According to PBEsol, IrRh$_{3}$Cu (space group Cm) has a density of states within about 0.4 eV of the Fermi energy of 1.147 states/eV per atom, a Hill-averaged shear modulus G$_{H}$ of 142.2 GPa, a Hill-averaged Young's modulus of 365.8 GPa, an ω$_{max}$(Γ) of the simulation cell of 230.7 cm-1, a ν (Hill average) of 0.286 and a polycrystalline P-wave velocity of 5.789 km s⁻¹.
According to r²SCAN, YZrN$_{2}$ (space group R-3m) has a (ρλ)_ab of 12.29 10⁻¹⁶ Ω m² and a c-axis resistivity scaling figure of merit (ρ$_{0λ}$) of 11.25 10⁻¹⁶ Ω m².
According to PBEsol, WC-type NbN (space group P-6m2) has an a of 2.935 Å, a c lattice constant of 2.857 Å, a mass density of 8.331 g cm⁻³, a mean NN distance of 2.216 Å and an average bond length from Nb to its 6 closest atoms of 2.216 Å. Experimentally, it has a = 2.95, c = 2.772 Å (WC type, N-deficient, NbN0.80-NbN0.90). Experimentally, NbN (δ, cubic, B1 (rock-salt), Fm-3m) has a density of 8.47 g/cm³ (calculated from X-ray lattice constants).
According to BLYP, TiRh$_{3}$ (space group Pm-3m) has a cell volume per atom of 15 Å³ per atom. Measurements on it find a volume of 13.96 Å³/atom (diffraction).
According to TM, CaPt$_{3}$Cu$_{2}$ (space group P6/mmm) has a heat of formation of -0.4 eV/atom.
At the r²SCAN level, Co$_{2}$ZnSn (space group Fm-3m) (+2.4% biaxial strain in the (110) plane) shows a softest optical mode frequency at q = 0 (negative if unstable) of 151.7 cm-1.
At the optB88-vdW level, CrB-type NbB (+1.6% biaxial strain in the (001) plane) (remark: without LO-TO splitting) shows a highest-frequency Γ mode without LO–TO splitting of 599 cm-1.
According to r²SCAN, Na$_{2}$MgSnSe$_{4}$ (space group I-4) (at 0.5 GPa) (remark: without LO-TO splitting) has a highest-frequency Γ mode without LO–TO splitting of 306 cm-1.
At the HISS level, CaZr2SeO8 (space group Cmmm) shows a softest optical mode frequency at q = 0 (negative if unstable) of 106.5 cm-1.
At the r²SCAN level, LiFeF4 (space group I-4) (remark: doubtful) shows a reciprocal of the direction-averaged inverse hole effective mass of 4.838 m₀.
According to SevenNet-l3i5 (machine-learned potential), FeAu2Sb (space group I4/mmm) (remark: not the ground state; doubtful: it relaxed to a cell whose proportions differ from the given one's by over 8%) has a single-crystal elastic constant C11 of 84.41 GPa, a single-crystal elastic constant C12 of 106.6 GPa, a single-crystal elastic constant C13 of 100.7 GPa, a single-crystal elastic constant C33 of 144.2 GPa and a single-crystal elastic constant C44 of 0.00 GPa.
According to r²SCAN, MgZn$_{3}$S$_{3}$Te (space group P3m1) has a calculated E$_{g}$ (direct) of 1.019 eV.
At the HSE06+BSE level, SiO$_{2}$ (space group P2$_{1}$) (at 4 GPa) shows a binding energy E$_{b}$ of the lowest-energy direct exciton of 1.132 eV and a BSE refractive index at 589 nm of 1.602. In the lab, SiO2 (amorphous) at ambient pressure shows a refractive index of 1.458 (visible). In the lab, SiO2 (α-quartz, P3121) at ambient pressure shows an exciton binding energy of 0.6 eV (single crystal, approximate, absorption edge minus first exciton peak).
According to LDA, alpha-BaZrP$_{2}$O$_{8}$ has a heat of formation of -3.2 eV/atom.
At the r²SCAN level, Cs$_{3}$Li$_{3}$P$_{2}$ (space group R-3m) (on the lattice of Cs3Li3As2) shows a softest optical mode frequency at q = 0 (negative if unstable) of 29.40 cm-1.
According to r²SCAN, Sr$_{3}$Ag$_{2}$Mg$_{2}$P$_{4}$ (space group P-3m1) (+1% biaxial strain in the (10-10) plane) has a softest optical mode frequency at q = 0 (negative if unstable) of 54.45 cm-1.
At the r²SCAN+D3(BJ) level, CdPbSeTe (space group P3m1) (at 1.5 GPa) shows an a of 4.298 Å, a c lattice constant of 16.07 Å, a mass density of 6.796 g cm⁻³, a mean NN distance of 2.787 Å, a shortest Pb–X distance (X in the first shell) of 2.816 Å and a longest Pb bond length in the first coordination shell of 3.008 Å.
At the PBEsol level, MgSc2In (space group Cmcm) shows a B$_{0}$ of 65 GPa.
According to HSE06, CdSnGeZnS$_{4}$ (space group Pm) has a calculated bandgap energy of 1.3 eV.
At the r²SCAN level, CsLiCdS$_{2}$ (space group I-4m2) shows an a of 4.262 Å, a c lattice constant of 14.31 Å, a mass density of 4.043 g cm⁻³ and a mean NN distance of 2.785 Å.
According to r²SCAN, ZrPt$_{8}$ (space group I4/mmm) has a density of states within about 0.2 eV of the Fermi energy of 0.882 states/eV per atom.
According to PBEsol, CdHg2Te3 (space group P3m1) has a heat of formation of -0.2 eV/atom.
At the PET-OMAD-S (machine-learned potential) level, CsKS (space group P4$_{2}$/mmc) (on the lattice of CsRbS) (remark: without LO-TO splitting) shows a highest-frequency Γ mode without LO–TO splitting of 162 cm-1.
According to DSH, Mg$_{3}$CdHg$_{2}$S$_{6}$ (space group C2/m) has a calculated E$_{g}$ (direct) of 3.224 eV.
According to r²SCAN, Sc$_{2}$MgSe$_{4}$ (space group R3m) has an electron band mass of 1.10 m₀.
According to PET-OMAD-S+D3(BJ) (machine-learned potential), RbLuTe$_{2}$ (space group R-3m) has a Hill-averaged shear modulus G$_{H}$ of 17.07 GPa, a Hill-averaged Young's modulus of 43.70 GPa, a single-crystal elastic constant C11 of 52.13 GPa, a single-crystal elastic constant C12 of 17.16 GPa, a single-crystal elastic constant C13 of 25.73 GPa and a single-crystal elastic constant C33 of 59.60 GPa.
At the HSE06 level, Ta$_{3}$AuZn$_{2}$ (space group P4/mmm) (on the lattice of Ta3CuZn2) shows a softest optical mode frequency at q = 0 (negative if unstable) of 80.35 cm-1.
According to r²SCAN, A15 Cr$_{3}$Pt (at 6 GPa) has a softest optical mode frequency at q = 0 (negative if unstable) of 85.07 cm-1.
According to HSE06, Ti$_{2}$VNi (space group P4/mmm) has a softest optical mode frequency at q = 0 (negative if unstable) of 161.8 cm-1.
According to r²SCAN, WMoAl$_{2}$ (space group Cmmm) has a cell volume per atom of 15 Å³ per atom.
At the r²SCAN level, BaTa$_{2}$F$_{6}$ (space group P-31m) shows a cell volume per atom of 15 Å³ per atom.
At the PBEsol level, TiZnIn$_{2}$ (space group P4/mmm) shows a density of states within about 0.2 eV of the Fermi energy of 0.341 states/eV per atom, a ν (Hill average) of 0.260, a polycrystalline P-wave velocity of 4.645 km s⁻¹, a S-wave velocity of the polycrystalline material of 2.645 km s⁻¹ and a θ$_{D}$ from elastic constants of 333.2 K.